Calculated properties

Zr2HfRh3 [Immm] by BEEF-vdW (remark: doubtful: it includes the strain energy of another functional's geometry) => formation energy -0.8 eV/atom
Ru₆CoAl [Pm3̄, no. 200] by GAM (remark: doubtful: it includes the strain energy of another functional's geometry) => formation energy 0.2 eV/atom
HfIr₅Al₄ [P4/mmm, no. 123] by LAK (remark: doubtful: it includes the strain energy of another functional's geometry) => formation energy -1.1 eV/atom
AgMoP₂S₆ [P2/c, no. 13] by rev-vdW-DF2 => formation energy -0.4 eV/atom
Nb3C [Cmcm] by r²SCAN => formation energy -0.2 eV/atom
GeSeS [P2/m] by MACE-MPA-0 (machine-learned potential) => formation energy -0.1 eV/atom
ordered Hf₂.₅Zr₀.₅Rh₂ [P4/mmm, no. 123] by r²SCAN-L (remark: doubtful: it includes the strain energy of another functional's geometry) => formation energy -0.7 eV/atom
AgIn3As2Te2 [P-4m2] by revTPSS (remark: doubtful: it includes the strain energy of another functional's geometry) => formation energy -0.2 eV/atom
Fe₂WCSn [P4/mmm, no. 123] by GGA-PBEsol => formation energy 0.1 eV/atom
NbRuGe [P-6m2] by r²SCAN => formation energy -0.4 eV/atom
Ta₄RhFe₃ [P4/mmm, no. 123] by r²SCAN => formation energy -0.1 eV/atom
TiW₂Cu [P4mm, no. 99] by PET-MAD-S 1.6 (machine-learned potential) => formation energy 0.1 eV/atom
TiAg [P4/mmm, no. 123] by r²SCAN => formation energy 0.1 eV/atom; vs experiment: TiAg (P4/nmm): formation enthalpy = -3.199 kJ/mol (powder, direct synthesis calorimetry)
AgHgSbSe₂ [P2₁/m, no. 11] by GGA-PBEsol => formation energy 0.0 eV/atom
ordered In₄.₅Ga₀.₅Pb [P4/mmm, no. 123] by BEEF-vdW => formation energy 0.0 eV/atom
Sb₄N₆O [Pnnm, no. 58] by SevenNet-0 (machine-learned potential) => formation energy 0.6 eV/atom
PbInAlF6 [P312] by GGA-PBEsol => formation energy -2.6 eV/atom
YV₂Fe₁₀ [Immm, no. 71] by GGA-PBE => formation energy -0.1 eV/atom
LiHg₂TlTe₄ [I4̄2m, no. 121] by GGA-PBEsol => formation energy -0.3 eV/atom
NiAs-type BeTe [P63/mmc] by GGA-PBEsol => formation energy 0.1 eV/atom
ZnCd2S2Se [I4mm] by vdW-DF3-opt2 (remark: doubtful: it includes the strain energy of another functional's geometry) => formation energy -0.5 eV/atom
LuCu₂Al₃ [P6/mmm, no. 191] by PET-OMat-S (machine-learned potential) => formation energy -0.4 eV/atom
BaAg₂Sn₃ [P6/mmm, no. 191] by r²SCAN+SOC => formation energy -0.3 eV/atom
V3Cr2 [I4/mmm] by optB88-vdW (remark: doubtful: it includes the strain energy of another functional's geometry) => formation energy -0.1 eV/atom